First-principles data

Compound	Symmetry	Functional	Remark	Formation energy [eV/atom]	expt.
tantalum vanadium nitride (Ta2VN3)	Cm	r2SCAN+SOC	-	-1.31	-
Zn4SSeTe2	Cm	DFT-HSE06	-	-0.72	-
magnesium zinc mercury oxide (Mg3ZnHg2O6)	Pm	DFT-PBEsol	-	-1.73	-
ZrCuIn	P63/mmc	PET-OMAD-S (machine-learned potential)	-	-0.27	-
Cr-Co compound Cr2Co	Fd-3m	DFT-PBEsol	-	0.27	-
In2B3AsBi4	R3m	DFT-PBEsol	-	0.50	-
HgCd3SSe3	Cm	DFT (LDA)	doubtful: it includes the strain energy of another functional's geometry	-0.46	-
copper aluminum dioxide	R-3m	SevenNet-0 (machine-learned potential)	-	-1.86	-
La2CuAuZn4Ge2	Amm2	DFT-PBEsol	-	-0.54	-
calcium lanthanum silicide (Ca2LaSi6)	P6/mmm	DFT-r2SCAN	-	-0.45	-
calcium tin telluride (CaSnTe2)	R-3m	DFT-PBEsol	-	-0.92	-
ScGaAl2N4	Cmmm	WC	doubtful: it includes the strain energy of another functional's geometry	-1.36	-
barium gallium oxide (Ba2GaO4)	I4/mmm	DFT-PBEsol	-	-2.25	-
SnMo3S6Se2	P3m1	r2SCAN+D3(BJ)	-	-0.72	-
strontium barium sulfide (SrBa3S4)	P4/mmm	PET-OMAD-S (machine-learned potential)	-	-2.12	-
Sn6SiGe3	R3m	DFT-HSE06	-	0.07	-
lanthanum copper antimonide (LaCuSb)	P6_3/mmc	DFT-r2SCAN	-	-0.91	-
titanium vanadium molybdenum telluride (TiVMoTe6)	Cm	r2SCAN+SOC	doubtful: it includes the strain energy of another functional's geometry	-0.44	-
mercury zinc selenide (HgZn7Se8)	P3m1	r2SCAN+D4	doubtful: it includes the strain energy of another functional's geometry	-0.75	-
orthorhombic iridium monosilicide	-	DFT-HSE06	doubtful: it includes the strain energy of another functional's geometry	-0.86	formation enthalpy = -127.6 kJ/mol (powder, high-temperature mixing calorimetry)
Sn3Mg3S2Se4	P-3m1	MS-B86bl	doubtful: it includes the strain energy of another functional's geometry	-0.79	-
molybdenum nitride (Mo3N)	P-6m2	PET-MAD-S 1.6 (machine-learned potential)	-	-0.18	-
calcium zinc phosphide (Ca3Zn2P4)	C2/m	DFT-r2SCAN	-	-1.02	-
tantalum vanadium zinc carbide (TaV3Zn2C2)	P3m1	DFT-PBEsol	-	-0.41	-
Cu-Al compound CuAl3	Pm-3n	PET-OMAD-S (machine-learned potential)	-	0.03	-
barium indium lead chloride (BaIn2PbCl6)	R3	DFT-HSE06	-	-1.52	-
lanthanum aluminum chloride (LaAlCl6)	Fm-3m	DFT-PBEsol	-	-1.88	-
YRh	P63/mmc	DFT-HSE06	-	-0.95	YRh (Pm-3m): formation enthalpy = -152 kJ/mol
Y-Sc-In compound YScIn6	P4/mmm	DFT-HSE06	-	-0.39	-
cesium lithium mercury selenide (CsLiHgSe2)	I-4m2	DFT (LDA)	-	-0.96	-
ZnCd4Se5	R3m	TM	doubtful: it includes the strain energy of another functional's geometry	-0.52	-
Nb-Ru compound NbRu3	Pmm2	DFT-HSE06	doubtful: it includes the strain energy of another functional's geometry	-0.11	-